YbBi2O4I (P4/mmm): calculated and measured properties

Net moment: lab: 0.225 μB (saturation moment per atom, tetragonal P4/mmm, powder, in a saturating field, 0.4 K, isothermal magnetization up to 70 kOe) | calculated: DFT-r2SCAN 0 μB/atom
Lattice constant c: lab: 9.505 Å (tetragonal P4/mmm, 30 K, time-of-flight neutron powder diffraction); 9.548 Å (diffraction) | calculated: DFT-r2SCAN 9.716 Å
Lattice constant a: lab: 3.875 Å (diffraction); 3.866 Å (tetragonal P4/mmm, 30 K, time-of-flight neutron powder diffraction) | calculated: DFT-r2SCAN 3.891 Å
Volume: lab: 17.92 Å³/atom (diffraction) | calculated: DFT-PBEsol 17.78 Å³/atom; DFT-r2SCAN 18.24 Å³/atom; MACE-MPA-0 (machine-learned potential) 19.56 Å³/atom; optPBE-vdW 19.29 Å³/atom